Computed values

Q: What does vdW-DF2 give for AlCl3 adsorbed on bare Pd(111) (coverage 0.95 per nm², intact) (remark: the same calculation in r2SCAN+rVV10 missed its lab check)?
A: The adsorption energy (against half a free Al2Cl6 molecule) is -0.76 eV.

Task: estimate the RPBE-D3//r2SCAN+rVV10 result for SiH3(NEt2) adsorbed on a free monolayer of MoS2 (coverage 0.72 per nm², intact) (remark: not checked against measurements).
Answer: adsorption energy (negative if bound) -0.55 eV

Q: What does HSE06 on r2SCAN geometries give for a Zn atom (bonded to 5 O; to 4 O without the defect; 3.49 Å from the defect) at an O vacancy (charge 0; the missing O was bonded to 1 In and 2 Ga; nearest metals Ga at 1.6 Å, Ga at 1.6 Å, In at 2.7 Å, Ga at 3.2 Å and Zn at 3.3 Å) in amorphous mixed oxide of indium, gallium and zinc in the atomic proportions 2:1:2 (remark: such values missed their lab check; a learned potential made the glass)?
A: The quadrupole coupling C_Q of ⁶⁷Zn is -8.7 MHz.

Task: estimate the optB86b-vdW on r2SCAN geometries result for Au diffusion by exchange with a vacancy in Ta2N (#162) (on Ta's site, paired with a vacancy of Ta) (remark: the same calculation in r2SCAN missed its lab check).
Answer: activation energy of diffusion at a fixed vacancy concentration 3.31 eV

Q: What does ωB97M-V//r2SCAN+rVV10 give for the reaction Hf(NMe2)4 → HfC8H24N4* (in which the surface's N-Si bond parts; Hf(NMe2)4 = tetrakis(dimethylamido)hafnium) on amorphous Si3N4 film surface with NH2 and NH site densities of 4.3 and 4.3 nm⁻², respectively (1.16 nm² cell) (remark: r2SCAN+rVV10 missed its lab check on barriers; its edge-sharing tetrahedra may be unusually reactive; one patch of a glass that a learned potential made; the slab has a lower form)?
A: The transition-state energy (relative to the separated reactants) is -0.07 eV.

Task: estimate the RPBE on rescaled r2SCAN geometries result for a freestanding 1.8 nm thick membrane with (112) surface orientation, made of TaAs (#109) (16 atomic layers, unlike faces with the top one Ta-terminated) (remark: functionals differ widely on its moments).
Answer: density of states at the Fermi level 0.498 states/(eV atom)

Q: What does r2SCAN+rVV10 give for bis(tert-butylimido)bis(dimethylamido)molybdenum adsorbed on a full inhibitor layer of 3-hexyne (bound by hexyne → C6H9* + ½ H2; 2.8 per nm²) on clean (100) surface of TiN (1.78 nm² cell) (remark: its electronic state is in doubt)?
A: The shortest distance from the molecule's H to an inhibitor's H is 2.05 Å, the height of the precursor's Mo above the undisturbed layer's top heavy atom is 2.1 Å and the net Bader charge of the adsorbed molecule is 0.01 e.

Q: What does ωB97M-V/SMD//B3LYP-D4 give for the aqueous oxidation of the Ge-Si bond of Ge(GeH3)(SiH3)(OH)-SiH3 (a cluster model of SiGe) by HO2⁻ (3 further explicit waters, etchant at 1 mol/L, multistep oxidation) (remark: this method missed its lab check)?
A: The electronic energy of the reactant complex relative to the separated reactants is -45.6 kJ/mol, the electronic energy of the first transition state relative to the separated reactants (Si-O forms) is -34.4 kJ/mol, the electronic energy of the first intermediate relative to the separated reactants (with the bond whole) is -60.9 kJ/mol, the electronic energy of the second transition state relative to the separated reactants (Ge-Si breaks) is -39.3 kJ/mol, the electronic energy of the second intermediate relative to the separated reactants (with the bond broken and nothing in its place) is -75.7 kJ/mol and the electronic energy of the third transition state relative to the separated reactants (Ge-O forms and O-O breaks) is -22.0 kJ/mol.

Q: What does DFT-HSE06 give for w-Ga0.75Sc0.25N:Lu with Lu at 12.5% of cation sites (stress-free, one quasi-random Ga30Sc12Lu6N48 cell, single domain) (remark: not checked against measurements)?
A: The piezoelectric constant e33 is 2.11 C/m², the piezoelectric constant e31 is -0.59 C/m², the piezoelectric constant e15 is -0.22 C/m² and the piezoelectric constant e31,f of a clamped film is -1.87 C/m².

Q: What does r2SCAN-D4/SMD//B3LYP-D4 give for the aqueous scission of the germanium–silicon bond in Ge(SiH3)(OH)2-SiH3 (a molecular model for SiGe) by HF in the presence of H3O⁺ (3 further explicit waters, etchant at 1 mol/L, its parts already together, associative path) (remark: this method missed its lab check; the change with temperature is unreliable; ωB97M-V's barriers for Ge and SiGe are far above those from measured etch rates)?
A: The log10 of the Eyring rate per bond in s⁻¹ (80 °C, 1 mol/L of preassociated etchant) is -12.0.

Q: What does transition-state theory on ωB97M-V//r2SCAN+rVV10 with a CCSD(T) cluster correction give for the reaction SnH3* → SnH* + H2(g) (elimination from an adsorbed fragment; the group's H leaves with one of its own H atoms) at the two atoms of one dimer (Si-SnH3 and Si-H) on otherwise H-passivated Si(001)-2×1 surface (2.36 nm² cell) (remark: not checked against measurements; a higher saddle may lie on the way; a lower path may exist; the surface rearranged as it relaxed)?
A: The log10 of the rate constant of crossing the barrier in s⁻¹ (400 °C) is 2.1, the log10 of the rate constant of crossing the barrier in s⁻¹ (600 °C) is 4.6, the log10 of the rate constant of crossing the barrier in s⁻¹ (800 °C) is 6.1 and the log10 of the rate constant of crossing the barrier in s⁻¹ (1000 °C) is 7.2.

Q: What does LAK on r2SCAN geometries give for an O atom (bonded to 1 In, 2 Ga and 1 Zn; 2.64 Å from the defect) at interstitial H (charge +1; as a hydroxyl; nearest metals Ga at 2.4 Å, Ga at 2.4 Å, Zn at 2.4 Å, Ga at 2.7 Å and Zn at 2.9 Å) in amorphous mixed oxide of indium, gallium and zinc in the atomic proportions 1:2:1 (remark: such values missed their lab check; a learned potential made the glass)?
A: The quadrupole coupling C_Q of ¹⁷O is -3.32 MHz.

Task: estimate the HSE06//r2SCAN+rVV10 result for the reaction HBr(g) → HBr(surface, split or whole) on initially bare anatase TiO2(101) surface at an adsorbed HBr coverage of 2.6 nm⁻² (1.16 nm² cell) (remark: not checked against measurements).
Answer: mean reaction energy (from zero up to this coverage) -0.97 eV and mean reaction energy (from 1.7 per nm² up to this coverage) -0.97 eV

Task: estimate the RPBE result for a single Ru adatom on the Cu(111) surface alloy with 25 at.% Mg in the outermost layer (remark: not checked against measurements; functionals disagree on its spin; the added element's arrangement is assumed).
Answer: hopping diffusion barrier in the easiest direction 0.709 eV and barrier for exchange with a surface atom 0.599 eV

Q: What does DFT-HSE06 give for a Ga dopant on a Hf site (Ga_Hf) in ordered Hf0.5Zr0.5O2 (#7) (polar orthorhombic phase, Hf and Zr in alternate (001) planes, charge 0, spin 1/2, about C1 symmetry, nucleus: Ga with 6 O at 1.98 to 2.05 Å, part of the defect, 2.03 Å from the atom with the most spin) (remark: a lower, rearranged state exists; the isotropic part lacks core polarization)?
A: The isotropic ⁶⁹Ga hyperfine coupling a is -77.0 MHz and the axial ⁶⁹Ga hyperfine coupling b (A∥ = a + 2b) is 0.83 MHz.

Q: What does DFT-PBEsol give for Sn on Rh's site in Rh (Fm-3m) (remark: this method missed its lab check)?
A: The change in formation energy at a hydrostatic volume change of -1.5% is 151 meV, the change in formation energy at a hydrostatic volume change of +1.5% is -147 meV, the change in formation energy at -2% biaxial strain in the (111) plane is 292 meV, the change in formation energy at +2% biaxial strain in the (111) plane is -296 meV, the change in formation energy at -1% strain under uniaxial stress along [100] is 37 meV and the change in formation energy at +1% strain under uniaxial stress along [100] is -40 meV.

Q: What does DD-PBE0 on HSE06 geometries give for the H-N pair (H_i–N_O) in rutile GeO2 (charge +1, spin 1/2, about Cs symmetry, nucleus: Ge with 5 O at 1.87 to 1.89 Å and 1 N at 1.95 Å, 1.95 Å from the atom with the most spin) (remark: the isotropic part lacks core polarization)?
A: The isotropic ⁷³Ge hyperfine coupling a is 13.6 MHz and the axial ⁷³Ge hyperfine coupling b (A∥ = a + 2b) is 0.42 MHz.

Q: What does DFT-HSE06 give for a Mo interstitial defect (Mo_i) in monoclinic HfO2 (#14) (net spin 1 μB at charge +3 and 2 μB at charge +2, in a metastable form at charge +2) (remark: a lower electronic state was found; such values missed their lab check)?
A: The emission width at 0 K (electron capture at charge +3) is 0.44 eV.

Task: estimate the PBE0-D3(BJ)//ωB97X-D3(BJ) result for the gas-phase dissociative electron attachment e⁻ + c-C5H10 → C5H9 (SMILES [CH]1CCCC1) + H⁻ (parent molecule: cyclopentane) (remark: not checked against measurements).
Answer: thermochemical threshold energy at 0 K 3.30 eV

Task: estimate the HSE06 on r2SCAN geometries result for an In atom (bonded to 6 O; 2.46 Å from the defect) at interstitial H (charge -1; as a hydroxyl; nearest metals In at 2.4 Å, In at 2.5 Å, In at 2.6 Å, In at 2.9 Å and In at 3.1 Å) in amorphous In-Ga-Zn oxide (In:Ga:Zn = 10:1:1) (remark: such values missed their lab check, which had only other elements; a learned potential made the glass; it may ionize in a larger cell; metals trap two of the electrons, and in HSE06 such forms are almost never as stable as charge +1; the sign means little, as η is near 1).
Answer: quadrupole coupling C_Q of ¹¹⁵In 161 MHz

Task: estimate the LAK on r2SCAN geometries result for S-doped InAs (F-43m, 6.25% of As sites substituted, 1.1×10²¹ cm⁻³) (periodic array of neutral dopants, at the undoped r2SCAN+rVV10 lattice, no spin-orbit coupling) (remark: not checked against measurements).
Answer: shift of the valence band edge on doping (aligned at the host's cores) -0.129 eV, spectral weight kept by the valence band edge 95 %, share of the valence band edge on S 2.1 %, shift of the conduction band edge on doping (aligned at the host's cores) -0.196 eV, spectral weight kept by the conduction band edge 97 % and share of the conduction band edge on S 2.8 %

Task: estimate the r2SCAN+rVV10 result for Co grown pseudomorphically on Ru(0001) (1 monolayer).
Answer: work function 4.54 eV, shortest distance from the first layer to substrate Ru 2.51 Å, Bader charge per atom of the first layer 0.08 e, magnitude of the top layer's Hirshfeld spin moment per atom 1.95 μB and top layer's d-band centre relative to the Fermi level -1.63 eV

Q: What does r2SCAN+rVV10 give for the reaction H(surface) + HBr(g) → Br(surface) + H2(g) on Si0.5Ge0.5(100)(2×1) with one H per dimer atom, after H-to-Br exchange of 1.6 H/nm² (1.23 nm² cell) (remark: this method missed its lab check on metals; one random arrangement of the alloy)?
A: The mean reaction energy (from zero up to this coverage) is -0.93 eV and the mean reaction energy (from 0.8 per nm² up to this coverage) is -0.93 eV.

Q: What does r2SCAN-D4/SMD//B3LYP-D4 give for the H3PO4 pathway for Si–N cleavage of the SiO_xN_y model cluster Si(NHSiH3)(OSiH3)(OH)-NHSiH3 in water (3 further explicit waters, etchant at 1 mol/L, associative path) (remark: this method missed its lab check)?
A: The Gibbs energy of the reactant complex relative to the separated reactants (25 °C) is 22.1 kJ/mol, the Gibbs energy of the first transition state relative to the separated reactants (Si-O forms, 25 °C) is 43.6 kJ/mol, the Gibbs energy of the intermediate relative to the separated reactants (adduct, 25 °C) is 2.9 kJ/mol, the Gibbs energy of the second transition state relative to the separated reactants (Si-N breaks, 25 °C) is 17.2 kJ/mol and the Gibbs energy of the product complex relative to the separated reactants (25 °C) is -33.9 kJ/mol.

Task: estimate the PW6B95-D3(BJ)//ωB97X-D3(BJ) result for the product complex of the gas-phase ligand exchange Ti(N(CH3)2)4 + Si2H6 → TiH(N(CH3)2)3 + CH3N(CH3)SiH2SiH3 (singlet) (remark: not checked against measurements).
Answer: enthalpy at 298 K relative to the separated reactants 15.2 kJ/mol

Q: What does r2SCAN+rVV10 give for the Mo adatom adsorbed above the outer Se atomic plane of free-standing monolayer Janus 2H-MoSSe (remark: the same atoms are lower as another defect; not checked against measurements)?
A: The formation energy when neutral (from bcc Mo) is 5.10 eV.

Task: estimate the r2SCAN+rVV10//rev-vdW-DF2 result for Ir(111) (#225) (remark: not checked against measurements).
Answer: work function 5.62 eV
When Ir (fcc, Fm-3m) is measured, the work function is 5.76 eV ((111) face, listed as experimental).

Task: estimate the PBE0-D3(BJ) result for gaseous AlH2(iPr).
Answer: dipole moment 0.72 D, HOMO energy -7.17 eV, theoretical HOMO-LUMO gap 5.76 eV, zero-point energy 276.3 kJ/mol, standard entropy at 298 K 336 J/(mol K) and harmonic wavenumber of the strongest infrared band 1895 cm-1

Q: What does DFT-PBEsol give for wz-GaN:Be,Si with 25% Be and 25% Si as percentages of all cation sites (stress-free, one quasi-random Ga24Be12Si12N48 cell) (remark: not checked against measurements)?
A: The longitudinal sound speed along c at open circuit is 9.17 km/s.

Task: estimate the transition-state theory on HSE06-D3(BJ)//r2SCAN+rVV10 with a CCSD(T) cluster correction result for the reaction CH3* + H* → CH4(g) (recombinative desorption) at two bonded surface atoms (Ge-CH3 and Ge-H) on otherwise hydrogen-terminated Ge(110) surface (1.36 nm² cell) (remark: r2SCAN+rVV10 missed its lab check on barriers; a higher saddle may lie on the way; the surface rearranged as it relaxed).
Answer: log10 of the rate constant of crossing the barrier in s⁻¹ (300 °C) -10.9, log10 of the rate constant of crossing the barrier in s⁻¹ (400 °C) -7.3 and log10 of the rate constant of crossing the barrier in s⁻¹ (500 °C) -4.6

Q: What does optB88-vdW//r2SCAN+rVV10 give for the reaction O-H* + Hf(NMe2)4 → O-Hf(NMe2)3* + HNMe2 (Hf(NMe2)4 = tetrakis(dimethylamido)hafnium) at a full inhibitor layer of butanethiol (bound by BuSH → C4H9S* + H*; 0.7 per nm²) on dried non-crystalline SiO2 featuring exposed, strained Si sites and free OH groups at an areal density of 1.4 nm⁻² (1.45 nm² cell) (remark: not checked against measurements; from a constrained structure, not a true saddle; one patch of a glass that a learned potential made; the slab has a lower form)?
A: The transition-state energy (relative to the separated reactants) is -1.22 eV and the activation barrier (from the adsorbed state) is 0.97 eV.

Task: estimate the r2SCAN+rVV10 result for wz-AlN:Sr,Zr with 25% Sr and 25% Zr as percentages of all cation sites (stress-free, one quasi-random Al24Sr12Zr12N48 cell).
Answer: volume per cation site 27.34 Å³, c/a ratio 1.513 and mean internal parameter u 0.3982